- InGaP2 in Cm: HSE06 energy of formation -0.4 eV per atom
- Ta$_2$AgPd$_3$ in No. 6: LDA density of states within about 0.4 eV of the Fermi level 0.647 states/eV per atom
- Ti$_2$RuSi$_2$ in No. 127: LDA density of states within about 0.2 eV of the Fermi level 0.631 states/eV per atom
- Ca2Sn3Al in Cm: PBEsol bulk modulus 45 GPa
- Mg$_2$CdZnTe$_4$ in No. 115, at a pressure of 3 GPa: HSE06 calculated smallest direct gap 2.635 eV
- Nb$_3$Ru in No. 71: PBEsol volume 16 Å³ per atom
- Ba$_2$ZnH$_6$ in No. 164, +2.4% (0001) biaxial strain: PBEsol+D3(BJ) static permittivity 16
- Ta2IrPtCu2Al2 in P-4m2: TM density of states within about 0.2 eV of the Fermi level 0.399 states/eV per atom
- Sr$_2$PdTeO$_6$ in No. 12: PBEsol transverse speed of sound in a polycrystal 2.625 km/s, elastic Debye temperature 366.8 K
- Rb$_4$Li$_2$BiSb in No. 38: BEEF-vdW volume 43 Å³ per atom
- ZnCdHg$_2$S$_4$ in No. 82: CAM-B3LYP volume 24 Å³ per atom
- Cs$_3$TeO$_4$Cl in No. 215: PBEsol lowest optical phonon at the zone centre (negative if imaginary) 26.03 cm⁻¹, mean electronic relative permittivity 2.609, long-wavelength refractive index (mean over directions) 1.615, birefringence (extraordinary less ordinary index) 0.000
- low cristobalite (silicon dioxide), -1% (100) biaxial strain: BKS (force field) volume 13 Å³ per atom [lab value: unstrained SiO2 (P41212): volume = 14.36 Å³/atom (301 K, diffraction)]
- Y2NiZnSi2 in Pmm2, at 5 GPa: r2SCAN lowest optical phonon at the zone centre (negative if imaginary) 119.1 cm⁻¹
- Ta$_2$ZnC in No. 160: PET-OMat-S (machine-learned potential) bulk modulus 161 GPa
- Y$_4$In$_3$GaSe$_2$ in No. 6: PBEsol energy of formation -1.0 eV per atom